First-principles data

formula; space group; case; functional; atomic volume [Å^3/atom]; experiment
Hf8Ti2FeGe7; #162; -; PBE; 18; -
Sr2CuO4; #139; under uniaxial strain of +1.5% in the [001] direction; vdW-DF; 14; -
ordered Ge0.25Si0.75O2; #47; +1.6% biaxial strain parallel to (001); rigid-ion Morse (force field); 9; -
Os6GeAs; #166; -; PET-OMat-S (machine-learned potential); 15; -
TiNbCN; #123; -; PBE; 10; -
ordered Hf0.25Ti0.75O2; #115; -; MACE-MPA-0 (machine-learned potential); 11; -
InGaAsSb; #156; -; LDA; 28; -
2H-lead iodide; -; -3.6% biaxial strain parallel to (0001); PBE+D3(BJ); 40; unstrained PbI2 (P-3m1): volume = 41.79 Å³/atom (diffraction)